DFT results

Al₃GaAsSb₃ in P3m1, #156, biaxial ε∥ = -1%, (10-10) plane | PET-OMAD-S (machine-learned potential) | cell volume per atom 27.2 A^3/atom
NbTaPbBaO₆ in F-43m, #216 | SCAN+rVV10 | cell volume per atom 13.4 A^3/atom
Al₈W in I4/mmm, #139, biaxial ε∥ = +2%, (001) plane | PBEsol | cell volume per atom 16.0 A^3/atom
Au2Ag3 in R-3m | r2SCAN | cell volume per atom 17.4 A^3/atom
Cs2CrClBr5 in I4mm, spins ferromagnetic | PBEsol | cell volume per atom 31.6 A^3/atom
triclinic CaGe₂O₅, biaxial ε∥ = +1%, (010) plane | rigid-ion Morse (force field) | cell volume per atom 12.0 A^3/atom; vs experiment: unstrained CaGe2O5 (P-1): volume 11.35 Å³/atom (diffraction)
Cr₂Ti₂CN₃ in Cmm2, #35 | r2SCAN | cell volume per atom 9.3 A^3/atom
Si in Ia-3, +3.6% uniaxial strain along [001] | HISS | cell volume per atom 18.5 A^3/atom; vs experiment: unstrained Si (Ia-3): volume 18.26 Å³/atom (diffraction)
vacancy-ordered double perovskite Cs2TeBr6 in Fm-3m, +0.75% uniaxial strain along [001] | PET-MAD-S 1.6 (machine-learned potential) | cell volume per atom 37.6 A^3/atom; vs experiment: unstrained Cs2TeBr6 (Fm-3m): volume 35.85 Å³/atom (diffraction)
AlAg₂ in Cmmm, #65, +1% uniaxial strain parallel to [010] | r2SCAN | cell volume per atom 16.5 A^3/atom
Hf2AuAl in I4/mmm | r2SCAN | cell volume per atom 18.6 A^3/atom
SrHg₄As₂ in R-3m, #166, -1.6% uniaxial strain parallel to [11-20] | PBEsol | cell volume per atom 24.4 A^3/atom